First-principles data

According to r2SCAN, the (110) surface of Ca3ZrPd4 (space group P4/mmm) (12.0 Å film) has an electron work function of 3.21 eV.
At the HISS level, a W-on-Sc substitution in CrB-type ScSi (space group Cmcm) (1 out of 14) shows a N(E) within ~0.4 eV of E_F of 0.364 states/eV per atom.
According to Stillinger-Weber (force field), ordered Cd₀.₅Hg₀.₅S₀.₂₅Te₀.₇₅ (space group R3m) (remark: without LO-TO splitting) has a highest optical phonon frequency at Γ of 315 cm-1.
At the HSE06 level, a Hf-on-Mo substitution in 2H-MoTe₂ (1 out of 8) shows a theoretical largest E_g near the Fermi energy of 0.314 eV. Experimentally, undoped MoTe2 (2H, P63/mmc) has a band gap of 0.88 eV (300 K, infrared measurement at ambient conditions).